compound  symmetry  system  functional  remark  V/N [Å3/atom]  measured
Ti3Ag3Pt2  No. 166  -  EAM (force field)  -  17  -
TiNi3  P21/m  -  PET-OMat-S (machine-learned potential)  -  12  TiNi3 (P63/mmc): volume = 11.67 Å³/atom (diffraction)
Mg2CdHg2Te5  C2221  -  PET-OMAD-S (machine-learned potential)  -  34  -
Sn3Pb2Si3  No. 156  at a pressure of 1 GPa  r2SCAN  -  30  -
NaAgI6  No. 2  (001) biaxial strain, ε = +0.75%  LC-ωPBE  doubtful: it relaxed to a cell whose proportions differ from the given one's by over 8%  49  -
Ti2CoCuAl4  R-3m  -  PBEsol  -  14  -
Si2Ge3  No. 160  at a pressure of 4.5 GPa  r2SCAN  -  21  -
Mg2Hg3S5  I-4m2  -  PBEsol+D3(BJ)  doubtful: it relaxed to a cell whose proportions differ from the given one's by over 8%  23  -
NaO2Cl  C2/c  -  MACE-MPA-0 (machine-learned potential)  -  16  -
CdSc2CSn  No. 123  -  PBEsol  -  18  -
Zr2TiV6Mn3  No. 71  uniaxial strain ∥ [001]: +1%  MACE-MPA-0 (machine-learned potential)  -  14  -
rock-salt gallium monotelluride  -  -  PBEsol  -  24  GaTe (C2/m): volume = 29.94 Å³/atom (diffraction)
Y4Hf3Zr3O18  No. 8  at a pressure of 2.5 GPa  BEEF-vdW  -  14  -
Zr6AlSi  No. 187  -  r2SCAN  -  20  -
Rh6CuNiGa8  No. 139  -  PBEsol  -  13  -
Si6CSn4Ge  No. 1  (010) biaxial strain, ε = -1.5%  PET-MAD-S 1.6 (machine-learned potential)  -  22  -